Calculated properties

Crystal  Space group  System  measured  Theory  Remark  Result
BiTeCl  P63mc  gap: HSE06, wavelength: 589, thickness: 500  -  r²SCAN+D4 with independent particles and HSE06's gap, where absorption reaches 1 per μm  by direct transitions alone, 0.32 eV above the indirect gap  photon energy at which the absorption coefficient reaches 1 μm⁻¹ 2.15 eV
AcPt$_{2}$Ge$_{2}$  I4/mmm, No. 139  -  -  r2SCAN meta-GGA  -  atomic volume 20.7 Å³/atom
Th3NbSn4Ge  Cmcm  -  -  r2SCAN meta-GGA  -  calculated density 9.49 g/cm^3; energy above the lowest-energy combination of other phases 41 meV per atom; cohesive energy 5.16 eV/atom; DOS at the Fermi level 0.43 per eV per atom
IrSbTe  P2$_{1}$3, No. 198  element: Sb  -  r²SCAN+rVV10  -  Sb EFG V$_{zz}$ 31.00 10²¹ V/m²; asymmetry parameter of the electric field gradient at the antimony site 0.00; ¹²¹Sb quadrupole coupling constant 407.1 MHz; ¹²¹Sb NQR frequency ν$_{2}$ (±3/2 ↔ ±5/2) 122.1 MHz
K$_{3}$Os$_{2}$Ta$_{2}$O$_{13}$  I4/mmm, No. 139  -  -  r2SCAN meta-GGA  -  atomic volume 12.3 Å³/atom
MgMn$_{2}$Cr$_{2}$Se$_{6}$  R-3, No. 148  -  -  r2SCAN meta-GGA  -  largest atomic magnetic moment 4.32 μ_B; J$_{s}$ 0.00 T; energy advantage of parallel spin alignment over the best alternative arrangement -5 meV per magnetic atom
SrPd2Pb2  C2/m  -  -  r2SCAN meta-GGA  -  calculated band-gap energy 0.00 eV
RbCoF$_{4}$  P4/mmm, No. 123  -  -  r²SCAN+U  -  calculated density 3.89 g/cm^3; energy above the lowest-energy combination of other phases 24 meV per atom
RbBaTl4  P6/mmm  -  -  r2SCAN meta-GGA  -  calculated density 7.64 g/cm^3; energy above the lowest-energy combination of other phases 26 meV per atom; cohesive energy 2.16 eV/atom; DOS at the Fermi level 0.41 per eV per atom
ScRh$_{2}$Si  Fm-3m, No. 225  -  -  r2SCAN meta-GGA  -  enthalpy of formation -0.98 eV/atom
Be$_{3}$O(CN$_{2}$)$_{2}$  P-3m1, No. 164  -  -  r2SCAN meta-GGA  -  atomic volume 7.5 Å³/atom
KNaPtTe$_{2}$  C2/m, No. 12  -  -  r²SCAN+rVV10  -  atomic volume 29.5 Å³/atom
AlBO$_{3}$  P6$_{3}$22, No. 182  -  AlBO3 (R-3c): bulk modulus 207.2 GPa (synchrotron powder XRD in a diamond anvil cell at room temperature)  r2SCAN meta-GGA  -  incompressibility 218 GPa
TaTcTe$_{4}$  Pmma, No. 51  -  -  r²SCAN+rVV10  -  magnetization M 0.00 μB/atom
NaCuTiSe3  Cmcm  -  -  r2SCAN meta-GGA  -  calculated density 4.99 g/cm^3; cohesive energy 3.93 eV/atom; DOS at the Fermi level 0.12 per eV per atom
RbFe(SeO$_{3}$)$_{2}$  P6$_{3}$mc, No. 186  -  -  r²SCAN+U  -  calculated density 3.77 g/cm^3
IrPSe  Pca2$_{1}$, No. 29  -  -  r2SCAN meta-GGA  -  atomic volume 16.6 Å³/atom
LaCd4Bi4  C2/m  -  -  r2SCAN meta-GGA  -  magnetization M 0.00 μB/atom
K2ReCl6  P4/mmm  -  K2ReCl6 (Fm-3m): density 3.34 g/cm³ (298 K)  HSE06 hybrid DFT  -  calculated density 3.18 g/cm^3
MnCo$_{2}$Pt  P4/mmm, No. 123  -  -  r2SCAN meta-GGA  -  enthalpy of formation -0.21 eV/atom
Sr(OH)2  Pnma  -  -  r²SCAN+rVV10  -  calculated density 3.55 g/cm^3; energy above the lowest-energy combination of other phases -55 meV per atom; cohesive energy 4.48 eV/atom
W3MoC4  P-6m2  -  -  DFT (PBE)  -  magnetization M 0.00 μB/atom
YPtSi$_{3}$  Cmmm, No. 65  -  -  r2SCAN meta-GGA  -  atomic volume 18.0 Å³/atom
LiMoF$_{4}$  P2/m, No. 10  -  -  r²SCAN+U  -  calculated density 4.05 g/cm^3